r2SCAN meta-GGA run on potassium peroxide (P42/mnm) (remark: doubtful: two programs disagree under PBEsol) finished: average volume per atom = 20.2 Å3/atom; vs experimental value: KO (Cmce): volume 19.10 Å³/atom (diffraction)
PET-OMat-S (machine-learned potential) run on Cu2CdGeSeSTe2 (Cm) finished: average volume per atom = 25.6 Å3/atom